Q: What does r2SCANh give for Sb2TeSe2 (C2/m)?
A: The computed VBM–CBM gap is 0.43 eV.

Task: estimate the DFT-LDA result for Bi1 Ni1 Zr1 (Cmcm, #63).
Answer: computed VBM–CBM gap 0.00 eV

Task: estimate the HSE result for the (11-20) surface of Cu2Al (P-3m1) (8.2 Å film).
Answer: computed VBM–CBM gap 0.00 eV

Q: What does BLYP give for a (101) slab of Al3 Ru2 (I4/mmm, #139) (6.0 Å thick)?
A: The computed VBM–CBM gap is 0.00 eV.

Task: estimate the HSE result for the (111) surface of NbW (Fd-3m) (11.1 Å film).
Answer: computed VBM–CBM gap 0.00 eV

Q: What does LDA (VWN) give for Al1 Ge2 O6 Ta1 (R3, #146)?
A: The computed VBM–CBM gap is 2.03 eV.

Task: estimate the vdW-DF3-opt1 result for a (100) slab of C2 Mg1 (P4_2/mnm, #136) (15.7 Å thick).
Answer: computed VBM–CBM gap 1.93 eV

Q: What does HSE03 give for a (110)-cut slab of Ni1 Pt2 Y3 (~12 Å thick ({110} of the parent cubic lattice))?
A: The computed VBM–CBM gap is 0.00 eV.

Task: estimate the B1WC result for Cl8 K2 Pd1 Zn2 (C2/m, #12).
Answer: computed VBM–CBM gap 3.24 eV

Q: What does optB88-vdW give for Se8 Sn1 W3 (P-3m1, #164)?
A: The computed VBM–CBM gap is 0.00 eV.

In experiments on Se1 Zn1 (F-43m), the band gap is 2.71 eV (298 K).
Q: What does HSE06+D3 give for Se1 Zn1 (R-3m, #166)?
A: The computed VBM–CBM gap is 2.49 eV.

Q: What does HSE give for a (10-11) slab of Sb6 Ti6 Zr1 (P6/mmm, #191) (12.9 Å thick)?
A: The computed VBM–CBM gap is 0.00 eV.

Task: estimate the HSE result for Pd1 Rb2 Se2 (Immm, #71).
Answer: computed VBM–CBM gap 1.82 eV

Q: What does optB88-vdW give for the (010) surface of CdZn4Se2Te3 (Cm) (8.5 Å film)?
A: The computed VBM–CBM gap is 1.60 eV.

Task: estimate the GGA-PBEsol result for a (10-10) slab of Cu7 Zn2 (P-62m, #189) (6.0 Å thick).
Answer: computed VBM–CBM gap 0.00 eV

Task: estimate the HSEsol result for a (100) film of Ca4GeS5 (about 9 Å thick (on the ordered crystal's own axes), with Pb for the outermost Ca).
Answer: computed VBM–CBM gap 2.31 eV

Task: estimate the r²SCAN result for a (110)-cut slab of Nb1 Ta1 Ti3 (approximately 10 Å thick, indexed in the ordered unit cell, with Sc on the outermost Nb sites).
Answer: computed VBM–CBM gap 0.00 eV

Q: What does HSE give for a (001)-cut slab of Cu4 Pt1 (approx. thickness 7 Å, Co instead of the outermost Cu)?
A: The computed VBM–CBM gap is 0.00 eV.

Task: estimate the SG4 result for the (11-20) surface of K2MgCoH6 (P-3m1) (5.7 Å film).
Answer: computed VBM–CBM gap 0.00 eV

Q: What does GGA-PBEsol give for a (100)-cut slab of Co2 Pt1 Si2 (thickness ≈ 13 Å, indices referred to the ordered cell)?
A: The computed VBM–CBM gap is 0.00 eV.

In experiments on bulk Ag1 In1 Se2 (chalcopyrite, I-42d), the band gap is 1.22 eV (300 K, optical absorption).
Task: estimate the HSE result for a (11-20) slab of Ag1 In1 Se2 (R-3m, #166) (7.9 Å thick).
Answer: computed VBM–CBM gap 3.16 eV

Task: estimate the GGA-PBEsol result for a (100) slab of In2 Pd1 (I4/mcm, #140) (13.1 Å thick).
Answer: computed VBM–CBM gap 0.00 eV

Task: estimate the r²SCAN result for Au1 Cu1 Ir4 Zn6 (C2/m, #12).
Answer: computed VBM–CBM gap 0.00 eV

Q: What does HSE give for the (001) surface of Sc3Se2S (Immm) (17.1 Å film)?
A: The computed VBM–CBM gap is 0.00 eV.